* AuCsICl (Cm): GW (G0W0 from HSE06) theoretical bandgap energy 6.27 eV
* ordered Cs0.5Li0.5Cl (P4/nmm): DFT-LDA theoretical bandgap energy 5.43 eV
* CuAlSnTe4 (I-4): HSE06 hybrid DFT theoretical bandgap energy 0.97 eV
* WPtCd intermetallic (P4/nmm), -3% biaxial strain in the (001) plane: LDA (VWN) theoretical bandgap energy 0.00 eV
* Sc2Se3 (Immm), +0.5% uniaxial strain along [010]: DFT (PBEsol) theoretical bandgap energy 0.41 eV; vs experimental value: unstrained Sc2Se3 (Fddd): band gap = 2.13 eV
* NbMoN (P4/nmm): DFT-LDA theoretical bandgap energy 0.00 eV
* In2AlAs3 (P3m1), on the lattice of In2AlP3: HSE06 hybrid DFT theoretical bandgap energy 1.65 eV
* MgCd3Te4 (P3m1), +2% uniaxial strain along [1-100]: DFT (PBEsol) theoretical bandgap energy 0.90 eV
* Mn2OsAl3 (P4/mmm): HSE06 hybrid DFT theoretical bandgap energy 0.00 eV
* ordered Nb0.5Ta0.5SiC2 (P3m1): HSE06 hybrid DFT theoretical bandgap energy 0.00 eV
* Mg3Zn3GeO8 (C2/m): DFT-LDA theoretical bandgap energy 2.06 eV
* ZnCd5SeS3Te2 (Cm), -2% biaxial strain in the (010) plane: DFT (PBEsol) theoretical bandgap energy 0.60 eV
* MgSrAsBr (P4/nmm): HSE06 hybrid DFT theoretical bandgap energy 2.15 eV
* SnZrSSe3 (P3m1), at 1.5 GPa: r²SCAN+rVV10 theoretical bandgap energy 0.66 eV
* Ta4NiCo (I422): BEEF-vdW theoretical bandgap energy 0.00 eV
* LaNi2Ge2 (I4/mmm): HISS+SOC theoretical bandgap energy 0.00 eV; vs experimental value: band gap = 0 eV (a metal, no gap)
* scandium niobium oxide (ScNbO4) (Pnc2): MVS theoretical bandgap energy 4.03 eV; vs experimental value: ScNbO4 (P2/c): optical gap = 4.8 eV (from a fit with excitons, not a Tauc plot, at room temperature, by diffuse reflectance, on a powder)
* HfMoSn intermetallic (I4/mmm): HSE06 hybrid DFT theoretical bandgap energy 0.00 eV
* TlLi2PO4 (I-42m): HSEsol theoretical bandgap energy 4.41 eV
* ordered HgS0.75Te0.25 (Pmn21): HISS+SOC theoretical bandgap energy 0.62 eV
* lead germanide (PbGe5) (P-4m2): r²SCAN+rVV10 theoretical bandgap energy 0.00 eV
* ZrSrO2Se (P4mm): r2SCAN meta-GGA theoretical bandgap energy 2.74 eV
* calcium yttrium carbide (CaYC4) (Cmmm), +3% uniaxial strain along [001]: DFT (PBEsol) theoretical bandgap energy 0.00 eV
* lithium nickel oxide (Li2NiO2) (R-3m): rev-vdW-DF2 theoretical bandgap energy 0.72 eV